DFT results

[DFT (PBE)] AlO3Pr in R-3c (remark: of the electrons alone, at long wavelengths): refractive index n = 2.15, optical birefringence = 0.0260
[r2SCAN+U+rVV10 with independent particles and HSE06's gap, at 589 nm] Sr2CuO2Br2 in I4/mmm, on the r2SCAN+U+rVV10 structure: refractive index n = 2.06, optical birefringence = 0.204
[RPBE] zinc-blende CdTe in F-43m (remark: of the electrons alone, at long wavelengths): refractive index n = 2.97, optical birefringence = 0.000; vs expt.: refractive index = 2.6 (approximate)
[revPBE] chalcopyrite ZnGeP2 in I-42d (remark: of the electrons alone, at long wavelengths): refractive index n = 3.48, optical birefringence = 0.0575; vs expt.: refractive index = 3.14 (at 2300 nm), size of the birefringence = 0.04 (at 10600 nm)
[DFT (r2SCAN)] antifluorite Mg2Sn in Fm-3m, using the r2SCAN-rVV10 relaxed structure (remark: of the electrons alone, at long wavelengths): refractive index n = 3.88, optical birefringence = 0.000; vs expt.: refractive index = 4.2 (at 550 nm, approximate value)
[r2SCAN with spin-orbit coupling, by independent particles and with the shift to HSE06's gap, at 589 nm] BaF3Li in Pm-3m, single point on the r2SCAN geometry: refractive index n = 1.57, optical birefringence = 0.000; vs expt.: refractive index = 1.544 (at 632.8 nm)
[hybrid DFT (HSE06)] B2 ClTl (remark: of the electrons alone, at long wavelengths): refractive index n = 2.15, optical birefringence = 0.000; vs expt.: refractive index = 2.247 (at 589 nm)
[DFT (r2SCAN)] dolomite C2CaMgO6, using the r2SCAN-rVV10 relaxed structure (remark: of the electrons alone, at long wavelengths): refractive index n = 1.63, optical birefringence = 0.173; vs expt.: refractive index = 1.62 (dolomite, at 589 nm, mean of principal indices), size of the birefringence = 0.179 (dolomite, at 589 nm, uniaxial negative)
[r2SCAN+D3] BiMg2O6V in Pnma (remark: of the electrons alone, at long wavelengths): refractive index n = 1.95, optical birefringence = 0.142
[revPBE+D3] spinel Ga2O4Zn (remark: of the electrons alone, at long wavelengths): refractive index n = 2.05, optical birefringence = 0.000; vs expt.: refractive index = 1.948 (spinel, single crystal, at 600 nm, ellipsometry)
[DFT (r2SCAN)] spinel CdIn2S4 (remark: of the electrons alone, at long wavelengths): refractive index n = 2.51; vs expt.: refractive index = 2.55
[RPBE] chalcostibite CuS2Sb (remark: of the electrons alone, at long wavelengths): refractive index n = 3.62, optical birefringence = 0.280
[r2SCAN+D3] Ba2ZnWO6 in Fm-3m (remark: of the electrons alone, at long wavelengths): refractive index n = 2.14, optical birefringence = 0.000
[PBE0] O6Sr2TaY in P2_1/c (remark: of the electrons alone, at long wavelengths): refractive index n = 1.96, optical birefringence = 0.00889
[DFT (r2SCAN)] rock-salt BrRb, r2SCAN-D4 optimized structure (remark: of the electrons alone, at long wavelengths): refractive index n = 1.56, optical birefringence = 0.000; vs expt.: refractive index = 1.525 (at 10000 nm)
[r2SCANh] rock-salt NaBr in Fm-3m (remark: of the electrons alone, at long wavelengths): refractive index n = 1.64, optical birefringence = 0.000; vs expt.: refractive index = 1.6412 (at 589.3 nm)
[BLYP] cubic BaO3Zr (remark: of the electrons alone, at long wavelengths): refractive index n = 2.18, optical birefringence = 0.000
[hybrid DFT (HSE06)] rock-salt AgBr in Fm-3m (remark: of the electrons alone, at long wavelengths): refractive index n = 2.19, optical birefringence = 0.000; vs expt.: refractive index = 2.252 (cubic, 293 K)
[PBE0] c-BN (remark: of the electrons alone, at long wavelengths): refractive index n = 2.09, optical birefringence = 0.000; vs expt.: refractive index = 2.12 (cubic); BN (hexagonal layered (hBN), P63/mmc): size of the birefringence = 0.9 (single crystal, at 250 nm, optically negative, imaging spectroscopic ellipsometry)
[HSE06+D3] ZnCr2O4 in Fd-3m (remark: of the electrons alone, at long wavelengths): refractive index n = 2.09, optical birefringence = 0.000
[hybrid DFT (HSE06)] perovskite F3KZn, single point on the r2SCAN geometry (remark: on the structure from r²SCAN, of the electrons alone, at long wavelengths): refractive index n = 1.48, optical birefringence = 0.000; vs expt.: refractive index = 1.53 (at 589 nm)
[RPBE] NaV2O5 in Pmmn (remark: of the electrons alone, at long wavelengths): refractive index n = 2.51, optical birefringence = 1.39
[r2SCAN+rVV10 with independent particles and r2SCAN+rVV10's gap] cubic AlSb, using the r2SCAN-rVV10 relaxed structure (remark: at long wavelengths): refractive index n = 3.24, optical birefringence = 0.000; vs expt.: refractive index = 3.4 (zincblende, at 785 nm)
[r2SCAN+D3] brucite H2MgO2 in P-3m1 (remark: of the electrons alone, at long wavelengths): refractive index n = 1.59, optical birefringence = 0.00359; vs expt.: refractive index = 1.58 (brucite, at 589 nm), size of the birefringence = 0.021 (brucite, optically positive)